Simulation summary

compound; symmetry; system; experimental value; theory; remark; result
MoVHf₂N₄; P4mm; -; -; DFT (PBE); not the ground state; net magnetic moment μ 0.11 Bohr magnetons per atom
LiKSe; P4/nmm; -; volume = 24.62 Å³/atom (diffraction); DFT (PBEsol); -; volume per atom 23.8 Å^3/atom
Mo₂WTaN₄; P3m1; under uniaxial strain of -0.5% in the [0001] direction; -; PET-OMat-S (machine-learned potential); -; volume per atom 10.3 Å^3/atom
GaSb-I; -; (111)-plane biaxial strain: -4.5%; "unstrained GaSb (F-43m): density = 5.6 g/cm³; unstrained GaSb (zincblende, F-43m): a = 6.096 Å (298 K)"; DFT (PBE); -; "cell length a 6.076 Å; crystal density 5.688 g/cm³; mean nearest-neighbour (NN) spacing 2.617 Å; shortest bond length from Ga to its first coordination sphere 2.617 Å; maximum distance from Ga to its first-shell neighbors 2.677 Å; (111) out-of-plane strain 2.165 %"
SnSb; P4/mmm; under uniaxial strain of -0.75% in the [110] direction; -; DFT (PBEsol); -; near-Fermi-level density of states (DOS, window half-width ≈ 0.2 eV) 0.567 states/eV per atom
TiO2; P3121; -; TiO2 (P42/mnm): volume = 10.41 Å³/atom (diffraction); DFT (PBEsol); -; volume per atom 19.6 Å^3/atom
LuYLa₄O₉; Cm; (100)-plane biaxial strain: +1%; -; DFT (PBEsol); -; volume per atom 15.1 Å^3/atom
realgar (AsS); P2₁/c; -; -; r2SCAN+D3(BJ); -; shortest interatomic distance involving As 2.236 Å